chalcopyrite CdGeAs2 (I-42d), +3% uniaxial strain along [110] by r²SCAN (remark: doubtful: the gap is so narrow that the bands may be crossed or inverted) → computed direct gap E_g,dir 0.160 eV [measured: unstrained CdGeAs2 (I-42d): band gap 0.53 eV]
Al2InP3 (I-4m2), ε_biax = -1% in the (001) plane by HSE → computed direct gap E_g,dir 2.553 eV
ferroelectric LiTaO3 (R3c), -1.6% biaxial strain in the (10-10) plane by HSE → computed direct gap E_g,dir 5.492 eV [measured: unstrained LiTaO3 (R3c): smallest direct gap 4.9 eV (298 K)]
Ca4SSe3 (Cmmm), ε_biax = -3.6% in the (001) plane by r²SCAN → computed direct gap E_g,dir 2.248 eV
GaCsSe2 (C2/c), under 2 GPa by HSE → computed direct gap E_g,dir 3.766 eV
PdRbCsF4 (Pmmm) by LC-ωPBE → computed direct gap E_g,dir 10.08 eV
Cd3MgTe4 (P3m1), cell parameters taken from MgZn3Te4 by GGA-PBEsol → computed direct gap E_g,dir 1.404 eV
chalcopyrite GaAgTe2 by BLYP+D4 → computed direct gap E_g,dir 0.207 eV [measured: band gap 1.35 eV (chalcopyrite)]
GaSrAs (P3m1) by DFT-LDA → computed direct gap E_g,dir 0.765 eV
CdHgZn2S4 (Cm), +0.75% uniaxial strain along [010] by sX-LDA → computed direct gap E_g,dir 1.745 eV
AuAgS (P21/m), ε_biax = -1% in the (100) plane by r2SCANh → computed direct gap E_g,dir 0.939 eV
GaAgCd2Te4 (I-42m), cell parameters taken from Mg2AgGaTe4 by HSE → computed direct gap E_g,dir 1.415 eV